Calculated properties

ordered Sn$_{0.125}$Ge$_{0.875}$ in #8, ε$_{biax}$ = -2% in the (001) plane / DFT-PBEsol / volume: 23.6 Å³/atom
AlCu in P3m1 / DFT-PBE / density of states within about 0.2 eV of the Fermi level: 0.322 states/eV per atom / Drude plasma energy (mean over directions): 5.737 eV / Drude plasma energy (in the basal plane): 5.692 eV / Drude plasma energy (along c): 5.825 eV / resistivity times mean free path, ρλ (mean over directions): 13.25 10⁻¹⁶ Ω m² / resistivity times mean free path, ρλ (in the basal plane): 12.51 10⁻¹⁶ Ω m²
BiSb$_3$Te$_6$ in #160 / PBE+D3(BJ) / theoretical band gap: 0.00 eV; vs measured: BiSb3Te6 (alloy, R-3m): band gap = 0.17 eV (FTIR absorption edge)
Ta2O5 in I4/mmm, at 5 GPa / DFT-PBE / theoretical band gap: 1.79 eV; vs measured: Ta2O5 (phase not stated) at ambient pressure: band gap = 3.9 eV
ordered Cd$_{0.5}$Zn$_{0.5}$S in #115 / Stillinger-Weber (force field) / shear modulus (Hill average): 33.39 GPa / Young's modulus (Hill average): 87.01 GPa / elastic constant C11: 136.6 GPa / elastic constant C12: 39.45 GPa / elastic constant C13: 51.28 GPa / elastic constant C33: 106.8 GPa
Ru (elemental ruthenium) in #194 / DFT-PBEsol / volume: 13.4 Å³/atom
CoNi3Si2 in Pmc21, +4.5% shear strain between [100] and [010] / DFT-PBEsol / density of states within about 0.4 eV of the Fermi level: 0.530 states/eV per atom / energy relative to the unstrained cell: 6.089 meV/atom / shear stress: 4.042 GPa
lead zinc telluride (PbZnTe$_2$) in #187, under an applied pressure of 1 GPa / PBE+D3(BJ) / lattice constant a: 4.282 Å / lattice constant c: 17.38 Å / density: 6.351 g/cm³ / mean distance to the nearest neighbour: 2.780 Å / shortest distance from Zn to its first shell of neighbours: 2.559 Å / longest distance from Zn to its first shell of neighbours: 2.559 Å
ordered RbTa$_{0.5}$Nb$_{0.5}$O$_3$ in #6 / DFT-r2SCAN / hole mass (harmonic mean over directions): 1.661 m_e
Hg2Mg3S4Se in R3m, +1% biaxial strain in the (0001) plane / PW91 / mean electron mass: 0.11 m_e
cubic pyrochlore lead pyrotantalate / MACE-MPA-0 (machine-learned potential) / volume: 14.3 Å³/atom
LaFeO$_3$ (lanthanum iron oxide) in #74, under an applied pressure of 3 GPa / DFT (LDA) / net moment: 0.62 μB/atom; vs measured: LaFeO3 (orthorhombic perovskite, Pnma) at ambient pressure: saturation moment per atom = 0.0088 μB (single crystal, in a saturating field, weak ferromagnetic moment of canted antiferromagnet, bulk)